Computed values

| crystal | symmetry | case | functional | remark | net magnetic moment [μB per atom] | measured |
|---|---|---|---|---|---|---|
| orthorhombic gadolinium gallium phosphide Gd<sub>5</sub>Ga<sub>2</sub>P | Amm2 | - | PBE+U | - | 4.76 | - |
| hexagonal U-Hg compound UHg<sub>2</sub> | P6/mmm | (0001) plane strained biaxially by +3.6%, remaining dimensions unchanged | PBEsol+SOC | - | 1.03 | - |
| hexagonal cerium zinc germanide CeZnGe | P6<sub>3</sub>/mmc | - | DFT-PBEsol | - | 0.20 | - |
| trigonal niobium molybdenum rhenium telluride Nb<sub>2</sub>MoReTe<sub>8</sub> | P3m1 | - | r2SCAN+rVV10 | - | 0.17 | - |
| tetragonal Sc-Zr-Co compound Sc<sub>2</sub>ZrCo<sub>3</sub> | P4/mmm | - | DFT (LDA) | doubtful | 0.00 | - |
| orthorhombic MoGa<sub>2</sub>SbO<sub>8</sub> | Cmmm | - | TASK | not the ground state | 0.08 | - |
| rhombohedral scandium molybdenum sulfide Sc<sub>2</sub>MoS | R-3m | - | DFT-PBEsol | - | 0.14 | - |
| rhombohedral Ba<sub>2</sub>CoB<sub>2</sub>O<sub>6</sub> | R-3m | - | HSEsol | - | 0.27 | - |
| hcp Ni | P6<sub>3</sub>/mmc | +1.5% [0001] uniaxial strain | WC | - | 0.62 | unstrained Ni (Fm-3m): saturation moment per atom 0.616 μB (extrapolated to 0 K) |
| triclinic CuFeBr<sub>2</sub>I<sub>2</sub> | P1 | (001) biaxial strain, ε = +1% | r2SCAN+rVV10 | - | 0.00 | - |
| rhombohedral Mn<sub>3</sub>PO<sub>7</sub> | R3m | - | TM | - | 1.09 | - |
| trigonal ruthenium titanium oxide RuTi<sub>2</sub>O<sub>6</sub> | P312 | in the unit cell of TaTi<sub>2</sub>O<sub>6</sub> | DFT (LDA) | - | 0.21 | - |
| cubic Co-Al compound Co<sub>7</sub>Al | Fm-3m | - | PBEsol+SOC | - | 1.20 | - |
| trigonal Ba<sub>2</sub>CoZnO<sub>2</sub>S<sub>2</sub> | P3m1 | - | DFT-HSE06 | - | 0.38 | - |
| Nb3CrAl2Ge2 | P3m1 | - | DFT-PBEsol | not the ground state | 0.17 | - |
| hexagonal vanadium sulfide VS<sub>2</sub> | P-6m2 | in the unit cell of MoS<sub>2</sub> | HSE06+D3(BJ) | - | 0.33 | - |
| tetragonal UAsTe | P4/nmm | - | DFT-PBEsol | - | 0.75 | UAsTe (I4/mmm): saturation moment per atom 0.43 μB (magnetization) |
| hexagonal Ce-Zn-In compound CeZnIn | P6<sub>3</sub>/mmc | (11-20) biaxial strain, ε = +2.25% | DFT-PBEsol | - | 0.29 | - |
| tetragonal Fe-Co-Mn-Ni compound Fe<sub>3</sub>CoMnNi | P4mm | (001) biaxial strain, ε = +1.6% | optB86b-vdW | - | 1.79 | - |
| La2YMn4Sn4 | Immm | - | DFT-r2SCAN | not the ground state | 1.45 | - |
| orthorhombic barium iron oxide BaFe<sub>3</sub>O<sub>4</sub> | Cmmm | - | EV93 | doubtful | 1.00 | - |
| CrAsSiO | Pmmn | spins up-down-up-down | DFT (LDA) | - | 0.00 | - |
| CrTe2 | C2/m | spins up-up-down | DFT-r2SCAN | - | 0.29 | CrTe2 (P-3m1): saturation moment per atom 0.7 μB (magnetisation) |
| orthorhombic uranium thallium selenide U<sub>2</sub>TlSe<sub>6</sub> | Immm | (001) biaxial strain, ε = +3.6% | OFR2 | doubtful: the k-mesh, or the interpolation on it, may be too coarse | 0.39 | - |
| rhombohedral Fe-Co-Pd-Ni compound Fe<sub>2</sub>CoPd<sub>3</sub>Ni<sub>2</sub> | R3m | - | DFT-r2SCAN | - | 1.29 | - |
| tetragonal Ti-Mo-Ru-Co compound Ti<sub>3</sub>MoRu<sub>3</sub>Co | P4mm | (100) biaxial strain, ε = +1% | DFT (LDA) | - | 0.14 | - |
| karelianite (V<sub>2</sub>O<sub>3</sub>) | - | - | SCAN+rVV10 | - | 0.80 | - |
| Co4Pd | R-3m | spins ferromagnetic | DFT (LDA) | - | 1.39 | - |
| orthorhombic Ni-Cu compound Ni<sub>2</sub>Cu<sub>3</sub> | Immm | (100) biaxial strain, ε = +2% | HISS | doubtful: the cells may be in different spin or electronic states, so their differences needn't come from the stated change | 0.38 | - |
| tetragonal La-Ta-Fe compound LaTa<sub>2</sub>Fe<sub>3</sub> | P4/mmm | spin-polarized, FM | DFT-r2SCAN | - | 0.33 | - |
| tetragonal Fe<sub>2</sub>CrCSn | P4/mmm | - | r2SCAN+SOC | - | 0.94 | - |
| orthorhombic Mn-Co-Ni compound MnCoNi<sub>4</sub> | Pmmm | - | SCAN+rVV10 | - | 1.31 | - |